According to DFT (r2SCAN), Sn$_{3}$Ge (P$\bar{4}$m2, No. 115) has a shear modulus of 29 GPa and a Young's modulus (Y) of 72 GPa.
According to DFT (r2SCAN), GaPu$_{2}$ (P6$_{3}$/mmc, No. 194) has a shear modulus of 30 GPa and a Young's modulus (Y) of 76 GPa.
According to r²SCAN+rVV10, ZnBe$_{3}$Ta$_{2}$ (P6$_{3}$/mmc, No. 194) has a shear modulus of 125 GPa and a Young's modulus (Y) of 302 GPa.
At the DFT (r2SCAN) level, Ta$_{4}$Sr$_{3}$O$_{12}$ (Im$\bar{3}$m, No. 229) shows a shear modulus of 109 GPa and a Young's modulus (Y) of 276 GPa.
According to r²SCAN+U, Mo$_{2}$Sr$_{3}$O$_{7}$ (C2/c, No. 15) has a shear modulus of 64 GPa and a Young's modulus (Y) of 167 GPa.
According to r²SCAN+rVV10, SnBeAsP (Cc, No. 9) has a shear modulus of 51 GPa and a Young's modulus (Y) of 125 GPa.
At the DFT (r2SCAN) level, Ga$_{5}$As$_{3}$Te$_{3}$ (Cm, No. 8) shows a shear modulus of 33 GPa and a Young's modulus (Y) of 80 GPa.
At the r²SCAN+rVV10 level, SnSrLi$_{2}$O$_{4}$ (I$\bar{4}$2m, No. 121) shows a shear modulus of 40 GPa and a Young's modulus (Y) of 104 GPa.
According to DFT (r2SCAN), Zn3Se2S (Cc) has a shear modulus of 32 GPa and a Young's modulus (Y) of 83 GPa.
At the DFT (r2SCAN) level, Y$_{2}$MnO$_{8}$As (I$\bar{4}$m2, No. 119) shows a shear modulus of 55 GPa and a Young's modulus (Y) of 146 GPa.
According to DFT (r2SCAN), Gd$_{6}$C$_{3}$Cl$_{5}$ (C2/m, No. 12) has a shear modulus of 33 GPa and a Young's modulus (Y) of 82 GPa.
According to DFT (r2SCAN), SnLa$_{2}$O$_{2}$ (I4/mmm, No. 139) has a shear modulus of 32 GPa and a Young's modulus (Y) of 81 GPa.
According to DFT (r2SCAN), Au$_{3}$Mg$_{2}$Sc (P$\bar{3}$m1, No. 164) has a shear modulus of 35 GPa and a Young's modulus (Y) of 95 GPa.
According to DFT (r2SCAN), V$_{3}$Bi$_{2}$Ca$_{3}$O$_{14}$ (P$\bar{1}$, No. 2) has a shear modulus of 33 GPa and a Young's modulus (Y) of 85 GPa.
At the DFT (r2SCAN) level, GaFeMn (P4/mmm, No. 123) shows a shear modulus of 68 GPa and a Young's modulus (Y) of 169 GPa.
At the DFT (r2SCAN) level, Sc3Ru2Ge3 (Cmcm) shows a shear modulus of 64 GPa and a Young's modulus (Y) of 164 GPa.
At the r²SCAN+U level, Mg4VO5 (C2/m) shows a shear modulus of 129 GPa and a Young's modulus (Y) of 310 GPa.
At the DFT (r2SCAN) level, Bi$_{3}$Pd$_{12}$Mn (Im$\bar{3}$m, No. 229) shows a shear modulus of 46 GPa and a Young's modulus (Y) of 126 GPa.
At the DFT (r2SCAN) level, stannite CdAg$_{2}$GeSe$_{4}$ shows a shear modulus of 14 GPa and a Young's modulus (Y) of 39 GPa.
According to r²SCAN+rVV10, RbK2TbV2O8 (P-3m1) has a shear modulus of 31 GPa and a Young's modulus (Y) of 77 GPa.
At the r²SCAN+rVV10 level, Sr$_{4}$GeI$_{4}$ (C2/m, No. 12) shows a shear modulus of 12 GPa and a Young's modulus (Y) of 29 GPa.
At the r²SCAN+U level, layered LiCoO2 (R-3m) shows a shear modulus of 105 GPa and a Young's modulus (Y) of 260 GPa. Experimentally, it has a shear modulus of 80 GPa (pulse-echo ultrasound) and a Young's modulus of 198 GPa (pulse-echo ultrasound).
According to r²SCAN+rVV10, Zn$_{5}$Rb$_{2}$Sb$_{4}$ (Cmcm, No. 63) has a shear modulus of 24 GPa and a Young's modulus (Y) of 59 GPa.
According to DFT (r2SCAN), L12 FeNi3 (Pm-3m) has a shear modulus of 105 GPa and a Young's modulus (Y) of 270 GPa.